Computed values

We ran r2SCANh on 3R-silver aluminum oxide (under +1.5% shear between [0001] and [112̄0]) and found that its calculated smallest direct gap is 4.096 eV.
When LuCuO₂ (P6₃/mmc) (constrained to the YCuO₂ lattice) is calculated with TPSSh, the calculated smallest direct gap is 3.528 eV.
When SrGeTa₂O₈ (C2/m) is calculated with DSH, the calculated smallest direct gap is 7.960 eV.
When Ir₄Sb₄TeSe₃ (R3) is calculated with r2SCAN+SOC, the calculated smallest direct gap is 1.477 eV.
When KBC (P6₃/mmc) is calculated with vdW-DF3-opt1 (remark: doubtful: the gap is so narrow that the bands may be crossed or inverted), the calculated smallest direct gap is 0.803 eV.
When beta-barium hexafluorozirconate is calculated with N12-SX, the calculated smallest direct gap is 9.086 eV.
When Sr₃Ca₃GeO₈ (C2/m) (biaxially strained by -3% in the (001) plane) is calculated with DFT-HSE06, the calculated smallest direct gap is 3.735 eV.
We ran DFT-HSE06 on BaBiO₂I (I4mm) (under +4.5% shear between [100] and [001]) and found that its calculated smallest direct gap is 3.152 eV.
When HfTi₃Si₂C₆ (P3m1) (biaxially strained by +0.75% in the (0001) plane) is calculated with DD-PBE0, the calculated smallest direct gap is 1.304 eV.
As measured, ZnSiAs2 (I-42d) at ambient pressure has a smallest direct gap of 2.13 eV (300 K, A transition, electroreflectance). We ran GW (G₀W₀@r2SCAN) on chalcopyrite zinc silicon arsenide (I4̄2d) (6 GPa) and found that its calculated smallest direct gap is 1.546 eV.
We ran DFT-HSE06 on PbZn₃SSe₃ (P3m1) and found that its calculated smallest direct gap is 2.057 eV.
In experiments on PbBiO2Cl (Cmcm), the optical gap is 2.45 eV (at an unstated temperature, by diffuse reflectance, on a powder). We ran DFT-PBEsol on PbBiO2Cl (Cmcm) and found that its calculated smallest direct gap is 1.989 eV.
We ran DD-RSH-CAM on InGa₄PAs₄ (R3m) (biaxially strained by +1.5% in the (0001) plane, cell otherwise fixed) and found that its calculated smallest direct gap is 0.734 eV.
We ran rSCAN on H₃F₂ (P1) (4.5 GPa) and found that its calculated smallest direct gap is 9.409 eV.
When KLuO₂ (R3̄m) is calculated with SCAN+rVV10, the calculated smallest direct gap is 4.303 eV.
When Zr₂SnPtS₈ (P3m1) is calculated with HSE12, the calculated smallest direct gap is 2.271 eV.
Experimentally, unstrained Sb2Se3 (orthorhombic, Pnma) has a smallest direct gap of 1.17 eV (298 K). We ran optB88-vdW on orthorhombic Sb2Se3 (Pnma) (-2% biaxial strain in the (100) plane) and found that its calculated smallest direct gap is 0.846 eV.
We ran mBJ on GeTiO₄ (Cmmm) (constrained to the GeSiO₄ lattice) and found that its calculated smallest direct gap is 2.917 eV.
When Mg3Te2S (Cc) is calculated with DFT (LDA), the calculated smallest direct gap is 2.102 eV.
We ran vdW-DF-cx on strontium selenate (SrSeO₄) (I4₁/a) (biaxially strained by -2.25% in the (001) plane) and found that its calculated smallest direct gap is 2.987 eV.
When BaCu₂SiSe₂Te₂ (C2) is calculated with DFT-HSE06, the calculated smallest direct gap is 2.140 eV.
In experiments on Na0.5Bi0.5TiO3 (alloy, R3c), the optical gap is 3.03 eV (ceramic, direct-gap Tauc extrapolation, UV-visible Tauc plot). When NaBiTi2O6 (Imm2) is calculated with AM05, the calculated smallest direct gap is 2.546 eV.
We ran evGW@r2SCAN on SnHf₂SiO₈ (Cmmm) and found that its calculated smallest direct gap is 4.494 eV.
We ran DFT-HSE06 on Hf₂N₂O (I4/mmm) and found that its calculated smallest direct gap is 3.362 eV.